DFT results

Pb3MgSe2Te2 [R3m, no. 160]
functional: SevenNet-0 (machine-learned potential)
lowest optical phonon frequency at Γ (imaginary shown as negative): 33.04 cm⁻¹

V2CSn MAX phase [P6_3/mmc, no. 194]
functional: HISS
volume per atom: 13.1 A^3/atom

B20 NiSi [P213]
functional: PET-OMAD-S (machine-learned potential)
volume per atom: 11.2 A^3/atom
experimental value: NiSi (Pnma): volume 12.15 Å³/atom (diffraction)

B3N2As [C222, no. 21]
functional: DFT-PBEsol
electron band mass: 0.30 mₑ

MgLiCuZn [F-43m, no. 216]
functional: DFT-r2SCAN
remark: without LO-TO splitting
ω_max(Γ): 362 cm⁻¹

BaCu2AlS4 [I-42m]
functional: vdW-DF-C09
ΔH_f: -1.13 eV atom⁻¹

ZrTi2Ni3Si3 [P3m1, no. 156], -1.5% biaxial strain in the (0001) plane
functional: DFT-r2SCAN
theoretical min. direct gap: 1.147 eV

SrGa2O4 [Fd-3m, no. 227]
functional: r²SCAN+D4
ε(0): 12.1
experimental value: SrGa2O4 (P21/c): static permittivity 9.2 (ceramic, microwave frequency, sintered at 1275 C)

HfAgSi [P-6m2, no. 187]
functional: SevenNet-0 (machine-learned potential)
ΔH_f: -0.29 eV atom⁻¹

PtPbAsO6 [P312]
functional: DFT-HSE06
theoretical bandgap: 0.00 eV

Sn4S5 [I4/m, no. 87], -1.2% biaxial strain in the (110) plane
functional: PET-OMAD-S (machine-learned potential)
remark: without LO-TO splitting
ω_max(Γ): 218 cm⁻¹

CaBiSbF8 [Cm, no. 8]
functional: TM
directional harmonic mean hole mass ⟨1/m_h*⟩⁻¹: 2.146 mₑ

Lu3MoO6 [R-3, no. 148]
functional: PET-OMat-S (machine-learned potential)
shear modulus (VRH average): 66.87 GPa
Young's modulus E in the Hill approximation: 175.8 GPa
elastic stiffness coefficient c11: 258.7 GPa
elastic stiffness coefficient c12: 101.3 GPa
elastic stiffness coefficient c13: 122.4 GPa
elastic stiffness coefficient c33: 213.3 GPa

Bi2SbAsSe2Te4 [Pm]
functional: HSE06+D3(BJ)
volume per atom: 28.7 A^3/atom

TiTaCu4 [Immm, no. 71]
functional: DFT-r2SCAN
lattice constant a: 4.234 Å
b lattice parameter: 5.099 Å
lattice parameter c: 7.332 Å
ρ_calc: 10.13 g cm⁻³
average nearest-neighbor distance ⟨d_NN⟩: 2.479 Å
average distance between Ta and its 14 nearest neighbours: 2.727 Å

CuInSiS4 [I-4, no. 82]
functional: optB88-vdW
ΔH_f: -0.74 eV atom⁻¹